Calculated properties

crystal, symmetry, lab value, theory, remark, result
manganese platinum silicide (MnPtSi), F4̄3m, "MnPtSi (orthorhombic TiNiSi-type, Pnma): saturation moment per atom 1 μB (in a saturating field, 2 K, pulsed-field magnetisation up to 600 kOe)", r²SCAN, -, maximum on-site magnetic moment 3.71 μB; Js 0.82 T; abs(P(EF)) 2 %; energy gain of the FM state over the most stable alternative spin configuration 55 meV per magnetic atom
lithium molybdenum oxide (LiMoO₃), Cc, -, r²SCAN+U, the magnetic order is undecided, maximum on-site magnetic moment 0.49 μB; Js 0.00 T; energy gain of the FM state over the most stable alternative spin configuration 0.0 meV per magnetic atom
manganese(II) hexacyanoruthenate(II), P3̄1m, -, r²SCAN, -, maximum on-site magnetic moment 4.23 μB; Js 0.00 T; energy gain of the FM state over the most stable alternative spin configuration -11 meV per magnetic atom
barium platinum silicide (Ba₆Pt₂Si), P3̄m1, -, r²SCAN+rVV10, the magnetic order is undecided, maximum on-site magnetic moment 0.43 μB; Js 0.00 T; abs(P(EF)) 0.00 %; energy gain of the FM state over the most stable alternative spin configuration -1 meV per magnetic atom